Calculations on Pt2CuAl (P4/mmm) with DFT-r2SCAN yield a formation energy of -0.8 eV/atom. Calculations on In2AlNP2 (Imm2) with DFT-PBEsol yield a formation energy of -0.2 eV/atom. Calculations on Ti2RuMo (P4/mmm) with DFT (LDA) yield a formation energy of -0.4 eV/atom. With PW91, we obtain for HfZr2CN2 (P-3m1) a formation energy of -1.6 eV/atom. With DFT (LDA), we obtain for NbZr3N4 (P-6m2) a formation energy of -2.0 eV/atom. Calculations on Li4ZnCd3As4 (P-43m) with DFT-PBEsol yield a formation energy of -0.5 eV/atom. Calculations on TiTaC2 (R-3m) with DFT-PBE yield a formation energy of -0.8 eV/atom. With r2SCAN+SOC, we obtain for AgAuSn (R3m) (remark: doubtful: it includes the strain energy of another functional's geometry) a formation energy of 0.1 eV/atom. Calculations on Pd2In3 (P-3m1) with MS2 yield a formation energy of -0.5 eV/atom. Experimentally, Pd2In3 (P-3m1) has a formation enthalpy of -276.1 kJ/mol (powder, 320 K, tin solution calorimetry). With DFT-PBEsol, we obtain for TiW7 (Im-3m) a formation energy of -0.1 eV/atom. Calculations on CuRh3 (Pm-3m) with PET-OMAD-S (machine-learned potential) yield a formation energy of 0.1 eV/atom. With DFT-PBE, we obtain for Mg3PbSe4 (Pm-3m) (remark: doubtful: it includes the strain energy of another functional's geometry) a formation energy of -1.0 eV/atom. Calculations on HfTiN (Pmn2_1) with DFT-PBEsol yield a formation energy of -1.4 eV/atom. Calculations on Cd2ZnSe3 (I-4m2) with DFT-PBEsol yield a formation energy of -0.6 eV/atom. Calculations on RuNbN2 (P-6m2) with DFT-PBEsol yield a formation energy of -0.2 eV/atom. With DFT-PBEsol, we obtain for InTiAlP3 (P3m1) a formation energy of -0.3 eV/atom. With PW91, we obtain for MgGeO2 (R-3m) (remark: doubtful: it includes the strain energy of another functional's geometry) a formation energy of -1.6 eV/atom. With revTPSS, we obtain for Cd2SSe (P3m1) (remark: doubtful: it includes the strain energy of another functional's geometry) a formation energy of -0.5 eV/atom. With PET-OMat-S (machine-learned potential), we obtain for NiAl2 (P-3m1) a formation energy of -0.3 eV/atom. Calculations on MgGeO3 ilmenite with SCAN (remark: doubtful: it includes the strain energy of another functional's geometry) yield a formation energy of -2.4 eV/atom. Measurements on MgGeO3 (phase not stated) find a formation enthalpy of -1208.3 kJ/mol (298 K). With PET-OMAD-S (machine-learned potential), we obtain for Heusler TiCu2In (Fm-3m) a formation energy of -0.2 eV/atom. Calculations on CuAl2-type Cr2B with DFT (LDA) yield a formation energy of -0.4 eV/atom. With DFT-PBEsol, we obtain for CoNiSn2 (P4/mmm) a formation energy of 0.0 eV/atom. Calculations on Ba3Sr5 (I4/mmm) with AM05 (remark: doubtful: it relaxed to a cell whose proportions differ from the given one's by over 8%) yield a formation energy of 0.1 eV/atom. Calculations on In5Sn (R32) with DFT-PBEsol yield a formation energy of 0.0 eV/atom. With rev-vdW-DF2, we obtain for Ta3W3Al2 (R32) (remark: doubtful: it includes the strain energy of another functional's geometry) a formation energy of -0.1 eV/atom. Calculations on Al2TaRu3 (P4/mmm) with vdW-DF-cx yield a formation energy of -0.6 eV/atom. Calculations on AgCuIn (F-43m) with PET-OMat-S (machine-learned potential) yield a formation energy of 0.1 eV/atom. Calculations on HgBe2P2 (P-3m1) with DFT-PBEsol yield a formation energy of 0.0 eV/atom. With PET-OMAD-S (machine-learned potential), we obtain for WMo (P2_1/m) a formation energy of 0.0 eV/atom. Calculations on NiRuAl (P3m1) with MACE-MPA-0 (machine-learned potential) yield a formation energy of -0.2 eV/atom. Calculations on Nb3VN4 (P-6m2) with DFT-PBEsol yield a formation energy of -1.3 eV/atom.